Calculated properties

- TaPtZn2 (P4mm): r²SCAN phonon-limited resistivity at 300 K 18.3 μΩ cm
- calomel (mercurous chloride): r2SCAN+D3(BJ) (remark: without LO-TO splitting) highest zone-center phonon frequency 266 cm-1; vs expt.: highest zone-centre phonon = 270 cm⁻¹ (A1g symmetric Hg-Cl stretch, Raman)
- NbPd2 (I4/mmm): RPA@r2SCAN formation energy -0.43 eV/atom
- V10InGa (C2/m, no. 12): GGA-PBEsol volume 13.6 Å³/atom
- CdHgO2 (P4/mmm): HSE density of states within about 0.4 eV of the Fermi level 0.140 states/eV per atom, highest zone-centre vibration of the computed cell 368.4 cm⁻¹, energy of mixing from CdO and HgO in the Fm-3m structure 9.514 meV/atom
- 2H-SnS2 (P-3m1), +2.4% uniaxial strain along [11-20]: r2SCAN+D3(BJ) (remark: without LO-TO splitting) highest zone-center phonon frequency 339 cm-1; vs expt.: unstrained SnS2 (P-3m1): highest zone-centre phonon = 339 cm⁻¹ (single crystal, room-temperature far-infrared reflectivity)
- MgSc2HfN4 (P2/m, no. 10): optB88-vdW (remark: doubtful: it includes the strain energy of another functional's geometry) formation energy -1.94 eV/atom
- Sr2TeI2 (R-3m, no. 166): AK13 hole mass (harmonic mean over directions) 1.133 m_e
- Sr4ZnCdBi4 (Cm, no. 8): vdW-DF-cx energy of mixing from Sr2CdBi2 and Sr2ZnBi2 in the Cmc21 structure 2.147 meV/atom
- Y3ScC2Te2 (P3m1, no. 156): HSE density of states within about 0.2 eV of the Fermi level 0.082 states/eV per atom
- Nb2O5 (Ama2): HSE formation energy -2.67 eV/atom; vs expt.: Nb2O5 (phase not stated): formation enthalpy = -1901 kJ/mol (298 K)
- Ga5PAs3Sb (R3m): N12 volume 23.1 Å³/atom
- CaRh2GaSi (I4mm, no. 107), at 5 GPa: PET-MAD-S 1.6 (machine-learned potential) volume 16.6 Å³/atom
- NbCoGa2 (P4/mmm, no. 123), -2% [100] uniaxial strain: MACE-MPA-0 (machine-learned potential) energy relative to the unstrained cell 1.904 meV/atom, uniaxial stress, positive in tension -2.261 GPa
- Nb2MnRu (Fm-3m, no. 225): HSE12 bulk modulus 252 GPa
- Co3NiSi8 (Pm-3m, no. 221): HISS density of states within about 0.4 eV of the Fermi level 0.240 states/eV per atom
- Li3AgI4 (I-42m, no. 121): GGA-PBEsol elastic Debye temperature 116.6 K
- TaCu5Al4 (P4/mmm), on the lattice of TaRu5Al4: MS0 density of states within about 0.2 eV of the Fermi level 0.256 states/eV per atom
- MgHg5S3Se3 (P3m1, no. 156): PET-MAD-S 1.6+D3(BJ) (machine-learned potential) volume 26.9 Å³/atom
- CsGeSbI6 (P312, no. 149): PET-OMAD-S (machine-learned potential) (remark: without LO-TO splitting) highest zone-center phonon frequency 160 cm-1
- CdAu2Sn (Fm-3m, no. 225): GGA-PBEsol lowest optical phonon at the zone centre (negative if imaginary) 60.94 cm⁻¹
- layered hexagonal MgMoN2, at 3 GPa: PET-OMAD-S (machine-learned potential) bulk modulus 266 GPa
- BaSr2CaS4 (Cmmm, no. 65): MS0 formation energy -2.34 eV/atom
- LaGaSe2 (Pmn21, no. 31): GGA-PBEsol volume 23.9 Å³/atom